Computed values

PET-OMAD-S (machine-learned potential) gives Ga₃PAs₂ in Imm2 an average volume per atom of 21.8 A^3/atom.
SevenNet-l3i5 (machine-learned potential) gives α-MoSi₂ an average volume per atom of 13.6 A^3/atom. In experiments on it, the volume is 13.42 Å³/atom (diffraction).
PET-OMat-S (machine-learned potential) gives PbSO3 in P21/m an average volume per atom of 15.4 A^3/atom. Measurements on it find a volume of 14.77 Å³/atom (diffraction).
SevenNet-0 (machine-learned potential) predicts that MnTiP₂ in P3̄m1 has an average volume per atom of 14.7 A^3/atom.